DFT results

Crystal; Symmetry; Case; Theory; Remark; Result; measured
Hf₃SnO₈; Pmmm; -; WC; -; calculated Eg (direct) 1.979 eV; -
LiGaMo₂O₈; P1̄; -2.4% isotropic strain within the (010) plane; r2SCAN+SOC; -; average electron effective mass 4.82 m_e; -
Ti₂Ta₂NbCo₅; P4/mmm; -; DFT (PBEsol); -; DOS near EF (about ±0.2 eV) 1.145 states/eV per atom; -
Fe2NiCu2; Immm; -; SevenNet-0 (machine-learned potential); -; formation energy 0.06 eV atom⁻¹; -
CsCl-type TiRh; -; -; r2SCAN meta-GGA; -; volume per atom 14.8 Å3/atom; TiRh (P4/mmm): volume 14.60 Å³/atom (diffraction)
HfTa₂Mn₂Ga₆; Pmmn; -; DFT (PBE); -; largest single-site spin moment (m_max) 2.270 μB; -
ZrSnSe₄; -; two-dimensional (2D) nanosheet, fixed ZrTiSe₄ cell; DFT (PBE); -; work function Φ 5.62 eV; -
Ga3SbB2N6; P3m1; -; vdW-DF-C09; -; DOS near EF (about ±0.4 eV) 0.209 states/eV per atom; -
Pb2HfTiO6; R3m; -; r2SCAN meta-GGA; doubtful; closest interatomic contact involving lead 2.478 angstrom; -
Pb8S7Se; P2/m; -; HSE06 hybrid DFT; -; calculated VBM–CBM gap 0.89 eV; -
ordered Mg₀.₅Zn₀.₅O; Pmc2₁; -; HSEsol; -; calculated VBM–CBM gap 3.73 eV; Mg0.5Zn0.5O (alloy): band gap 4.5 eV (film, metastable solid solution)
MnCoPdNi; Pmm2; under biaxial strain of +2% in the (010) plane, other dimensions fixed; DFT (PBEsol); -; "mean nearest-neighbour distance 2.489 angstrom; minimum first-shell distance around Mn 2.445 angstrom; longest Mn bond length in the first coordination shell 2.859 angstrom"; -
Mn2AuSi; P4/mmm; -; DFT (PBEsol); doubtful; crystal density 10.66 g/cm³; -
MgTiO3; Pm-3m; -; WC; doubtful; hole eff. mass (directional harmonic avg.) 1.387 m_e; -
w-AlN; -; -1.6% [112̄0] uniaxial strain; PBE+D3(BJ); -; volume per atom 10.4 Å3/atom; unstrained AlN (P63mc): volume 10.43 Å³/atom (diffraction)
gamma-Nb₄N₃; -; +2% isotropic strain within the (001) plane; DFT (PBEsol); -; volume per atom 12.0 Å3/atom; -